First-principles data

* InBP2 (P-4m2): PET-MAD-S 1.6 (machine-learned potential) bulk modulus B 102 GPa
* CuAlSSe (Cc): PET-MAD-S 1.6+D3(BJ) (machine-learned potential) formation energy -0.88 eV atom⁻¹
* Li8GeO6 (P6_3cm), +1.5% uniaxial strain parallel to [1-100]: rigid-ion Morse (force field) cell volume per atom 9.6 Å³/atom; vs experiment: unstrained Li8GeO6 (P63cm): volume 9.37 Å³/atom (diffraction)
* Ga2AlN2Sb (P3m1): WC average DOS within approximately ±0.4 eV of the Fermi level 0.197 states/eV per atom